Simulation summary

HSE06+D3 gives monoclinic C18H15NO2 [P2_1, monoclinic] (pressure: 1.5 GPa) a volume of 9 Å³ per atom. Measurements on C18H15NO2 (P21) at ambient pressure find a volume of 9.53 Å³/atom (193 K, diffraction).